Ir3Be2Si (space group P-3m1, trigonal) | anisotropic Eliashberg theory in r2SCAN | superconducting transition temperature from anisotropic Eliashberg theory with the r2SCAN functional 0.0 K
ThCuTl (space group P6_3mc, hexagonal) | isotropic Eliashberg theory in PBEsol | superconducting Tc within the isotropic approximation to Eliashberg theory 0.0 K
aluminum niobate (AlNbO4) (space group Pbcn, orthorhombic) | r2SCAN+rVV10 | enthalpy of formation -3.1 eV atom⁻¹
thallium indium ditelluride (TlInTe2) (space group R-3m, rhombohedral) | r²SCAN | volume 33 A^3/atom [experimental value: TlInTe2 (I4/mcm): volume = 32.38 Å³/atom (diffraction)]
NaCuO (space group I4/mmm, tetragonal) | r2SCAN+rVV10 | static dielectric constant ε0 6
K3Nb3O6(BO3)2 (space group P31m) | r²SCAN | static dielectric constant ε0 23
CsBi2ClF6 (space group Imm2, orthorhombic) | r²SCAN | optical dielectric constant calculated with r2SCAN 3.06
tetradymite-type Sb2Te2Se | r2SCAN+rVV10 | magnetization M 0.0 μ_B/atom